First-principles data

compound; space group; case; measured; method; remark; result
Bi1 Rb2 Sn1; Pbcm, no. 57; -; -; r2SCAN+rVV10; -; "nearest neighbours (Sn–Bi) 3.03 Å; nearest neighbours (Rb–Bi) 3.68 Å"
Na2ZnSi2O6; C2/c; -; Na2ZnSi2O6 (zinc chkalovite, Fdd2): density 3.1 g/cm³; DFT (r2SCAN); -; "energy above hull 13 meV/atom; cohesive energy 5.26 eV/atom; density 3.03 g/cm³"
C6H7N3O; C2/c, no. 15; -; -; r2SCAN+rVV10; -; "nearest neighbours (H–O) 1.00 Å; nearest neighbours (H–N) 1.01 Å; nearest neighbours (C–H) 1.08 Å; nearest neighbours (C–N) 1.30 Å"
Hf2 Zn1; I4/mmm, no. 139; -; -; DFT (r2SCAN); -; resistivity times mean free path along worst axis 21.0 ×10⁻¹⁶ Ω m²
Ag1 O8 P2 Rb3; P-1, no. 2; -; -; r2SCAN shifted to the HSE06 gap; -; "refractive index at 589 nm (at 23° from b) 1.60; refractive index at 589 nm (at 42° from a) 2.31; refractive index at 589 nm (at 48° from a) 2.99"
Mn1 S10 Ta4; R3m, no. 160; -; -; r2SCAN+rVV10; -; energy of formation -1.09 eV/atom
RbLiUTe3; P21/m; -; -; r2SCAN+rVV10; -; net moment 0.00 μB/atom
Br8 Na3 Tl3 V1; R-3m, no. 166; -; -; r2SCAN+U+rVV10; -; "electron density of states mass 0.53 m_e; effective density of conduction states at 300 K 9.6e+18 per cm³; distance to the next conduction band of its spin 0.38 eV; distance to the conduction bottom of the other spin 0.01 eV; hole mass 4.9 m_e; hole density of states mass 7.1 m_e"
B2 Ba1 Ca1 O5; P21/c, no. 14; -; -; DFT (r2SCAN); -; "electron mass (at 3° from a) 0.45 m_e; electron mass (along b) 0.53 m_e; electron mass (at 3° from the normal to the ab plane) 0.59 m_e"
Ra2Ca2Sb2O; I4/mmm; -; -; r2SCAN + spin-orbit coupling; -; "valence spin splitting 0.00 meV; valence spin splitting coefficient α 0.00 eV Å; conduction spin splitting 0.00 meV; conduction spin splitting coefficient α 0.00 eV Å"
Au1 La1 S1 Sb1; R-3m, no. 166; -; -; r2SCAN+rVV10; -; "nearest neighbours (Au–Sb) 2.69 Å; nearest neighbours (La–S) 2.82 Å"
Cs1 K1 Po1; P4/nmm, no. 129; -; -; r2SCAN+rVV10 shifted to the HSE06 gap; -; "calculated onset above band gap 0.15 eV; onset of direct absorption at 10 per μm 3.25 eV; direct absorption at 589 nm 0.00 per μm; efficiency of an ideal solar cell 0.5 μm thick by direct absorption 14.0 %"
Ge1 Mg6 Sn2; Immm, no. 71; -; -; DFT (r2SCAN); -; "elastic constant (C11) 102 GPa; elastic constant (C12) 25.4 GPa; elastic constant (C13) 18.2 GPa; elastic constant (C22) 97.9 GPa; elastic constant (C23) 24.6 GPa; elastic constant (C33) 104 GPa"
Ge7 N10 Sr1; Pc, no. 7; -; -; r2SCAN + spin-orbit coupling; -; "valence spin splitting 0.00 meV; conduction spin splitting 0.00 meV"
Ag2 As1 Cu1 O4; P1, no. 1; -; -; DFT (r2SCAN); -; "field gradient Vzz (Cu) 2.61 ×10²¹ V/m²; field gradient's asymmetry (Cu) 0.67; quadrupole coupling size (Cu) 13.9 MHz; highest NQR line (Cu) 7.43 MHz; field gradient Vzz (As) 3.10 ×10²¹ V/m²; field gradient's asymmetry (As) 0.87"
Ir1 O3 Sr1; C2/c, no. 15; -; -; DFT (r2SCAN); -; "reflectance (450 nm) 30 %; reflectance (550 nm) 31 %; reflectance (633 nm) 34 %; reflectance (650 nm) 34 %"
Al1 Pd2 Sn4; R-3m, no. 166; -; -; DFT (r2SCAN); -; "wavelength (dip in reflectance) 720 nm; reflectance (dip in reflectance) 64 %"
ordered La3SbTe0.5S1.5; C2/m, no. 12; -; -; r2SCAN+rVV10; -; "colour CIELAB (L*) 58; colour CIELAB (a*) -3; colour CIELAB (b*) -7; colour CIELAB (C*) 7"
Al1 B2 Ta5; I4/mcm, no. 140; -; -; DFT (r2SCAN); -; "quadrupole coupling size (B) 0.664 MHz; highest NQR line (B) 0.332 MHz"
Ca1 O5 Pd1 V1; P-1, no. 2; -; -; DFT (r2SCAN); -; mean electron mass 0.61 m_e
Li3 Np1 Rh2 Se6; C2/m, no. 12; -; -; r2SCAN shifted to the HSE06 gap; -; "refractive index at 589 nm (at 34° from c) 3.07; refractive index at 589 nm (at 39° from a) 3.30; refractive index at 589 nm (at 37° from b) 3.58"
Ba2 Np1 S2 Se2; I4/mmm, no. 139; -; -; r2SCAN+rVV10; -; "mean Bader charge (Ba) 1.52 e; mean Bader charge (Np) 1.93 e; mean Bader charge (Se) -1.27 e; mean Bader charge (S) -1.22 e"
Sc3 Zn1; Immm, no. 71; -; -; DFT (r2SCAN); -; "reflectance (450 nm) 48 %; reflectance (550 nm) 51 %; reflectance (633 nm) 50 %; reflectance (650 nm) 52 %"
As1 V1; I41md, no. 109; -; As1 V1 (Pnma): band gap 0 eV (metallic, no gap); hybrid DFT (HSE06); -; calculated band gap 0.00 eV
Hf6 Ni1 Te2; P-62m, no. 189; -; -; DFT (r2SCAN); metallic, and in good metals electrons carry most of the heat; "bulk over shear modulus 1.88; longitudinal sound speed 4.24 km/s; transverse sound speed 2.36 km/s; mean sound speed 2.63 km/s; Debye temperature 287 K; minimum lattice thermal conductivity 0.67 W/(m K)"
Ge1 Nb2 Pd8; Immm, no. 71; -; -; DFT (r2SCAN); -; "electrons per atom (filled shells, Nb 4d) 4.0; band centre from the Fermi level (filled shells, Nb 4d) -3.09 eV; electrons per atom (filled shells, Pd 4d) 9.2; band centre from the Fermi level (filled shells, Pd 4d) -3.61 eV; electrons per atom (filled shells, Ge 4s) 1.4; band centre from the Fermi level (filled shells, Ge 4s) -9.93 eV"
Ni2 Sn1 Zn1; Fm-3m, no. 225; 119Sn Mössbauer effect; -; DFT (r2SCAN); -; "isomer shift against CaSnO3 or SnO2 (Sn) 1.30 mm/s; quadrupole splitting (Sn) 0.00 mm/s"
As1 Co1 Sb1; P21/c, no. 14; -; -; DFT (r2SCAN); -; "elastic constant (C44) 83.3 GPa; elastic constant (C55) 75.2 GPa; elastic constant (C66) 109 GPa; elastic constant (C15) 14.3 GPa; elastic constant (C25) -11.7 GPa; elastic constant (C35) -33.2 GPa"
Cr1 La1 S3; Pnma, no. 62; -; Cr1 La1 S3 (monoclinic, P21/c): density 4.22 g/cm³ (single crystal, X-ray density); DFT (r2SCAN); -; "shear modulus 51.5 GPa; Young's modulus 130 GPa; Poisson ratio 0.26; density 4.81 g/cm³; hydrostatic bulk modulus 89.4 GPa; universal anisotropy index 0.31"
ordered Mg0.75Cd0.25Po; P-43m, no. 215; -; -; r2SCAN + spin-orbit coupling; -; "valence spin splitting 0.00 meV; conduction spin splitting 0.00 meV"
Al2 Li1 N4 P1; I-42m, no. 121; -; -; DFT (r2SCAN); -; "nearest neighbours (P–N) 1.65 Å; nearest neighbours (Al–N) 1.89 Å; nearest neighbours (Li–N) 2.06 Å"
Mg2InBi; P21/m; -; -; r2SCAN+rVV10; -; "mean Bader charge (Mg) 1.47 e; mean Bader charge (In) -1.11 e; mean Bader charge (Bi) -1.83 e"